Simulation summary

Q: What does vdW-DF-cx give for rock salt calcium monotelluride (Fm-3m, no. 225) (+4.5% biaxial strain in the (110) plane, other dimensions held)?
A: The calculated band gap is 1.82 eV.
Experiment gives unstrained CaTe (Fm-3m) an optical gap of 4.1 eV.

Q: What does r²SCAN+SOC give for Zr6Al2GaC3 (C2/m, no. 12) (-2% biaxial strain in the (001) plane)?
A: The density of states within about 0.4 eV of the Fermi level is 0.370 states/eV per atom, the energy relative to the unstrained cell is 13.21 meV/atom and the mean in-plane stress, positive in tension is -6.231 GPa.

Q: What does r2SCAN meta-GGA give for molybdenum mononitride (MoN) (P63/mmc, no. 194) (-2.4% biaxial strain in the (10-10) plane)?
A: The density of states within about 0.2 eV of the Fermi level is 0.356 states/eV per atom, the energy relative to the unstrained cell is 29.16 meV/atom and the mean in-plane stress, positive in tension is -20.03 GPa.

Task: estimate the DFT (PBEsol) result for HgCd4SSe4 (Imm2).
Answer: lowest optical phonon at the zone centre (negative if imaginary) 25.55 cm⁻¹, mean lattice thermal conductivity at 300 K 2.203 W/(m K) and mean lattice thermal conductivity at 300 K with a single isotope of each element 2.225 W/(m K)

Task: estimate the DFT (PBEsol) result for Fr2KScI6 (Fm-3m, no. 225).
Answer: mean electronic relative permittivity 3.741, long-wavelength refractive index (mean over directions) 1.934 and birefringence (extraordinary less ordinary index) 0.000

Q: What does r2SCAN meta-GGA give for Li2YBiTe4 (P2/m) (remark: without LO-TO splitting)?
A: The highest zone-center phonon frequency is 206 cm⁻¹.

Q: What does DFT (PBEsol) give for MgHgZnCdTe4 (Cm) (-2% biaxial strain in the (010) plane) (remark: without LO-TO splitting)?
A: The highest zone-center phonon frequency is 258 cm⁻¹.

Task: estimate the DFT-LDA result for MgSnGe2O6 (R3, no. 146) (remark: doubtful: it relaxed to a cell whose proportions differ from the given one's by over 8%).
Answer: formation energy -2.09 eV per atom

Q: What does HSE06 hybrid DFT give for La5SbP4 (Immm, no. 71)?
A: The formation energy is -1.71 eV per atom.

Q: What does DFT (PBEsol) give for HfFeNiSi2 (I-4m2, no. 119) (-1.6% uniaxial strain along [001]) (remark: without LO-TO splitting)?
A: The highest zone-center phonon frequency is 540 cm⁻¹.

Q: What does SevenNet-0 (machine-learned potential) give for K2SiF2Cl4 (C2/m, no. 12)?
A: The volume is 25.2 Å³ per atom.

Task: estimate the DFT (PBEsol) result for NiPd2Zn (Fm-3m, no. 225).
Answer: net magnetic moment 0.13 μB per atom